{"compound": "ScInN2", "space_group": "C2/m", "method": "PET-OMat-S (machine-learned potential)", "V/N [Å³/atom]": 12.3}
{"compound": "Cd2SnO4", "space_group": "Fd-3m", "system": "neutral Sn vacancy, 28-atom cell", "method": "r2SCAN meta-GGA", "average outward relaxation of the first-neighbor shell around the defect [Å]": 0.310, "greatest distance moved by any host atom [Å]": 0.330}
{"compound": "NaLi3C2O6", "space_group": "C2/m", "method": "HSE06@PBE", "theoretical band gap [eV]": 5.76}
{"compound": "B20 NiSi", "space_group": "P213", "method": "DFT (PBE)", "density of states N(E) averaged over approximately EF ± 0.4 eV [states/eV per atom]": 0.389}
{"compound": "Mo2ReS5Se", "space_group": "Cm", "system": "2D form, 1 layer", "method": "PBE+D3(BJ)", "density of states N(E) averaged over approximately EF ± 0.2 eV [states/eV per atom]": 0.617}
{"compound": "4H-Ge", "system": "(0001) slab, 19.7 Å film, hydrogen-capped", "method": "r²SCAN+D3(BJ)", "remark": "doubtful: it includes the strain energy of another functional's geometry", "surface energy γ relative to the bulk crystal and gas-phase H2 [J/m^2]": 0.389}
{"compound": "Mg2Sn2SiGeO10", "space_group": "Cm", "method": "r2SCAN meta-GGA", "ρ_calc [g/cc]": 4.955, "nearest-neighbor distance averaged over all atoms [Å]": 1.889, "length of lattice vector a [Å]": 9.866, "b [Å]": 3.756, "cell parameter along the c axis [Å]": 9.889, "lattice angle β of the conventional cell [°]": 90.28}
{"compound": "AlVSe2S2", "space_group": "Pm", "system": "2D form, 2 layers", "method": "DFT-LDA", "max. atomic spin moment ms [μB]": 0.346}
{"compound": "Zn4Se2TeS", "space_group": "I-42m", "system": "(100) slab, 8.5 Å film", "method": "HSE06@PBE", "theoretical band gap [eV]": 1.20}
{"compound": "ZrTi2", "space_group": "P-6m2", "method": "DFT-LDA", "density of states N(E) averaged over approximately EF ± 0.4 eV [states/eV per atom]": 1.274}
{"compound": "CoNiBr4", "space_group": "P2/m", "method": "RPBE", "max. atomic spin moment ms [μB]": 2.415}
{"compound": "MnFeAuAl", "space_group": "F-43m", "system": "neutral gold on the manganese site (Au_{Mn}), 32-atom cell", "method": "DFT (PBEsol)", "average outward relaxation of the first-neighbor shell around the defect [Å]": 0.054, "greatest distance moved by any host atom [Å]": 0.100}
{"compound": "BAs", "space_group": "P3m1", "method": "rev-vdW-DF2", "V/N [Å³/atom]": 18.3, "lab value": "BAs (F-43m): volume = 13.63 Å³/atom (diffraction)"}
{"compound": "defect chalcopyrite HgGa2Se4", "space_group": "I-4", "system": "bismuth-for-selenium substitution (Bi_{Se}), 12.5% Bi", "method": "r2SCAN meta-GGA", "length of lattice vector a [Å]": 5.813, "cell parameter along the c axis [Å]": 11.26, "⟨d⟩ from the doped site to its 3 NNs [Å]": 2.762, "change in cell volume per atom [%]": 3.753}
{"compound": "WRuO4", "space_group": "P-421m", "system": "fluorine-for-oxygen substitution (F_{O}) (next to 2 Ru and 1 W), 1 in 16", "method": "DFT (PBEsol)", "substitution energy E_sub [eV]": 0.68}
{"compound": "BiSbSeTe2", "space_group": "P21/m", "system": "2D form, 3 layers", "method": "PBE+D3(BJ)", "energy of cleavage [J/m^2]": 0.42}
{"compound": "In4AlP3As2", "space_group": "Cm", "system": "(010) surface, 8.3 Å film", "method": "MACE-MPA-0 (machine-learned potential)", "γ_surf [J/m^2]": 0.54}
{"compound": "In2GaAlN4", "space_group": "Cm", "system": "(010) slab, 8.4 Å film", "method": "AM05", "valence band maximum below the vacuum level [eV]": 5.20}
{"compound": "CuCl", "system": "film with its surfaces parallel to the (110) planes, about 9 Å thick, with Br for the outermost Cl", "method": "HSE06 hybrid DFT", "theoretical Eg (direct) [eV]": 2.561}
{"compound": "2H-TaS2", "space_group": "P63/mmc", "system": "neutral tantalum vacancy (V_{Ta}), 24-atom cell", "method": "PBE+D3(BJ)", "average outward relaxation of the first-neighbor shell around the defect [Å]": 0.022, "greatest distance moved by any host atom [Å]": 0.069}
{"compound": "ScAlN2", "space_group": "P4/mmm", "method": "HSE06 hybrid DFT", "theoretical band gap [eV]": 1.76}
{"compound": "PdGa5", "space_group": "I4/mcm", "method": "DFT (PBEsol)", "density of states N(E) averaged over approximately EF ± 0.4 eV [states/eV per atom]": 0.260}
{"compound": "α-quartz GeO2", "space_group": "P3221", "method": "PBE+D3", "V/N [Å³/atom]": 13.6, "lab value": "volume = 13.53 Å³/atom (diffraction)"}
{"compound": "L11 NiCu", "system": "(10-10) slab, 5.7 Å film", "method": "AM05", "remark": "doubtful: it includes the strain energy of another functional's geometry", "γ_surf [J/m^2]": 2.66}